Crystal  Symmetry  Case  expt.  Theory  Remark  Result
RbLiSnCl<sub>6</sub>  P312  (0001) in-plane biaxial strain of +1.6%  -  HSE06  -  calculated energy gap 4.4 eV
Pb2Ge2SeSTe2  Pm  -  -  PET-MAD-S 1.6 (machine-learned potential)  -  formation energy from the elements -0.3 eV atom⁻¹
TiSnS<sub>2</sub>Se<sub>2</sub>  P1  -  -  LDA  doubtful  cell volume per atom 21 Å³/atom
Fe<sub>2</sub>Ni<sub>3</sub>Pd  P4/mmm  -  -  PBEsol  -  bulk elastic modulus 213 GPa
MgSc<sub>2</sub>SnO<sub>6</sub>  R3  at p = 8 GPa  -  MACE-MPA-0 (machine-learned potential)  -  cell volume per atom 11 Å³/atom
MgPb<sub>2</sub>SnSe<sub>2</sub>S<sub>2</sub>  P2/m  -  -  BLYP  -  cell volume per atom 28 Å³/atom
Mg2NbN3  C2/m  -  -  PBEsol  doubtful  low-frequency dielectric constant 97
HfIrRhIn  I-4m2  -  -  r2SCAN  -  phonon-limited basal-plane resistivity at 300 K 52.44 uOhm cm; phonon resistivity ρ<sub>ph</sub> parallel to c at T = 300 K 3.762 uOhm cm; electron-phonon coupling constant λ 0.181; electronic mean free path at T = 300 K 18.46 nm
ZrBiSe  C2/m  -  -  PBEsol  -  cell volume per atom 24 Å³/atom
HfNi<sub>6</sub>Sb  P4/mmm  -  -  r2SCAN+SOC  -  cell volume per atom 13 Å³/atom
CsI<sub>2</sub>  C2/m  -  -  HSE06  -  calculated direct gap E<sub>g</sub>,dir 2.630 eV
AlSe  R3m  -  -  LDA  -  calculated energy gap 1.1 eV
ZnAl<sub>2</sub>HfN<sub>4</sub>  I-42m  -  -  HSE06  without LO-TO splitting  highest phonon wavenumber at q = 0 (without LO–TO splitting) 759 cm-1
cubic BaFeO<sub>3</sub>  -  -  saturation moment per atom = 0.7 μB (cubic perovskite, powder, in a saturating field, magnetisation)  LAK  -  magnetic moment 0.8 Bohr magnetons per atom
B<sub>4</sub>AlSb<sub>3</sub>As<sub>2</sub>  Imm2  +0.75% uniaxial deformation along [001]  -  r2SCAN  -  N(E) within ~0.2 eV of E<sub>F</sub> 0.062 states/eV per atom; E(ε) − E(0) 0.448 meV/atom; uniaxial stress (+ tensile, − compressive) 1.086 GPa
Ti<sub>2</sub>NbIn  P4/mmm  -  -  r2SCAN  -  intrinsic resistivity at 300 K 42 uOhm cm